Within DFT (PBEsol), C15 HfV2 in Fd-3m is found to have a bulk modulus of 156 GPa. In experiments on it, the bulk modulus is 117 GPa (sound velocity).
spinel CuInSnS4 in Imma was studied in r2SCAN meta-GGA, where its bulk modulus equals 79 GPa.
Within r2SCAN+rVV10, HfH2Te in R3m is found to have a bulk modulus of 99 GPa.
ScTiN2 in R-3m was studied in r2SCAN meta-GGA, where its bulk modulus equals 254 GPa.